First-principles data

1. vacancy-ordered double perovskite PtCs$_{2}$I$_{6}$, barium dopant on a cesium site (Ba$_\text{Cs}$), 12.5% Ba-doped: DFT-PBEsol theoretical widest gap near the Fermi level 0.332 eV, theoretical gap between filled and empty levels 0.000 eV [experiment: undoped PtCs2I6 (Fm-3m): band gap = 1.3 eV (powder, experimental gap)]
2. Ir$_{4}$ScY$_{3}$ (110) surface [P4/mmm, no. 123], 6.9 Å thin film: DFT-r2SCAN mean distance to the nearest neighbour 2.824 Å, distance between the film's outermost nuclei 5.055 Å, shortest distance between two atoms 2.659 Å
3. Ni3Sn [P63/mmc], (0001) surface, 8.4 Å film: DFT-PBEsol surface energy 1.67 J/m²
4. Pt$_{3}$IrSb$_{8}$ [R$\bar{3}$, no. 148], neutral vacancy on the platinum sublattice (V$_\text{Pt}$), 24-site supercell, all Δμ = 0 relative to the elemental phases: DFT-r2SCAN formation energy 3.55 eV
5. InAg$_{6}$Sb [P4/mmm, no. 123], lithium dopant on a silver site (Li$_\text{Ag}$) (next to 8 Ag, 2 In and 2 Sb), site fraction 1/24: DFT-HSE06 density of states within about 0.4 eV of the Fermi level 0.232 states/eV per atom
6. TiFe$_{3}$Bi$_{3}$PbO$_{12}$ [P1, no. 1], neutral vacancy on the oxygen sublattice (V$_\text{O}$) (site 10 of 12), supercell size: 40 atoms: DFT-PBEsol (remark: not the ground state) net spin moment of the cell 28 μB, largest spin moment on one atom 3.577 μB
7. Zn$_{4}$Pd$_{3}$Mg$_{2}$ [C2/m, no. 12]: DFT-PBEsol volume 14.6 Å³ per atom
8. Ni$_{2}$ZrGe$_{3}$ [I4/mmm, no. 139], tin dopant on a germanium site (Sn$_\text{Ge}$) (7-fold site), site fraction 1/12: PET-MAD-S 1.6 (machine-learned potential) substitution energy 0.63 eV